compound, symmetry, case, theory, remark, result, measured
Sn3SSe5, "Cm, monoclinic", "2D slab, 2-layer stack", DFT (LDA), -, hole effective mass m_h* harmonically averaged over directions 0.372 m_e, -
In4AsSb2P, "Pm, monoclinic", -, DFT-PBE, -, bulk modulus B_0 43 GPa, -
Co3Ag, "Pmmn, orthorhombic", -, PET-OMat-S (machine-learned potential), -, G_VRH 46.41 GPa; aggregate Young's modulus Y (VRH) 126.0 GPa, -
Ce2BiO2, I4/mmm, "(101) surface, 7.6 Å film", DFT-PBEsol, -, average nearest-neighbor distance ⟨d_NN⟩ 2.425 Å; film thickness measured between the outermost atomic centers 5.927 Å; shortest interatomic distance 2.171 Å, -
Cu2Ga2Se3S, "I4/mmm, tetragonal", -, DFT-PBEsol, -, DOS near E_F (about ±0.4 eV) 0.385 states/eV per atom, -
CdMg4SeTe4, "R-3m, rhombohedral", -, DFT-PBEsol, -, a-axis length 4.128 Å; c-axis length 50.69 Å, -
ReAg2Cl6, "R-3, rhombohedral", "2D slab, 1 layer thick", rev-vdW-DF2, -, average nearest-neighbor distance ⟨d_NN⟩ 2.441 Å; thickness t measured between outermost atomic centres 2.768 Å; a-axis length 6.624 Å, -
VW2NbS8, "Pmm2, orthorhombic", -, DFT-HSE06, -, maximum local spin moment 1.218 Bohr magnetons, -
Rh2O3(II)-type Al2O3, -, "neutral missing Al atom (VAl), O-rich environment, 40 atoms per supercell", SevenNet-0 (machine-learned potential), -, formation enthalpy 3.07 eV, -
Li3Al2, "R-3m, rhombohedral", -, DFT-PBEsol, -, a-axis length 4.430 Å; c-axis length 14.01 Å, "a = 4.508, c = 14.259 Å"
(010)-oriented Ga2AlAs3 surface, "Imm2, orthorhombic", d_slab = 18.1 Å, DFT (LDA), -, ionisation energy 5.27 eV, -
Fe2PdCo3Ni3, "P31m, trigonal", -, PET-OMat-S (machine-learned potential), -, G_VRH 97.79 GPa; aggregate Young's modulus Y (VRH) 251.6 GPa; highest Γ-point phonon frequency of the simulation cell 276.0 cm^-1; mixing energy relative to FeCoNi and PdCoNi in the P3m1 structure -12.37 meV atom⁻¹, -
(001)-oriented rutile SnO2 surface, "P42/mnm, tetragonal", d_slab = 4.8 Å, PBE+D3, -, EA 5.90 eV, SnO2 (P42/mnm): electron affinity = 4.8 eV
In2GaAlAs4, "Pmm2, orthorhombic", "neutral In-on-As antisite defect (InAs) (next to 2 Al and 2 Ga), 32-atom simulation cell, with respect to the elemental phases", DFT-PBE, doubtful: it includes the strain energy of another functional's geometry, formation enthalpy 2.89 eV, -
(11-20)-oriented Ga2CO surface, "R3m, rhombohedral", d_slab = 8.2 Å, DFT-PBEsol, -, surface energy σ 1.27 J m-2, -
(010)-oriented TaVP2 surface, "Imm2, orthorhombic", d_slab = 8.2 Å, DFT-r2SCAN, -, work function Φ 4.89 eV, -
Ta3As2P, "Imm2, orthorhombic", -, MACE-MPA-0 (machine-learned potential), -, volume per atom 16.8 Å³ per atom, -
(100)-oriented Fe2CoNi surface, "Pmma, orthorhombic", d_slab = 3.5 Å, DFT-PBEsol, -, total magnetic moment per atom 2.03 Bohr magnetons per atom, -
SrPbTiSnO6, "F-43m, cubic", -, revPBE, -, electron effective mass 0.42 m_e, -
(010)-oriented PtNiSi2 surface, "Pmc21, orthorhombic", d_slab = 17.6 Å, optB88-vdW, doubtful: it includes the strain energy of another functional's geometry, surface energy σ 2.20 J m-2, -
SnGeBi4Te8, "C2/m, monoclinic", "2D slab, 1 layer thick", rev-vdW-DF2, -, average nearest-neighbor distance ⟨d_NN⟩ 3.056 Å; thickness t measured between outermost atomic centres 11.22 Å; a-axis length 4.372 Å; b 7.588 Å, -
(11-20)-oriented InGaS3 surface, "R3c, rhombohedral", d_slab = 12.9 Å, DFT-PBE, -, ionisation energy 6.32 eV, -
(100)-oriented LiMnAsO4 surface, "I-4, tetragonal", d_slab = 12.4 Å, DFT-PBE, -, surface energy σ 0.51 J m-2, -
ZrSSe, P-3m1, "sheet, 2 layers", rev-vdW-DF2, -, average nearest-neighbor distance ⟨d_NN⟩ 2.607 Å; thickness t measured between outermost atomic centres 9.004 Å; average layer spacing d_avg 5.895 Å, -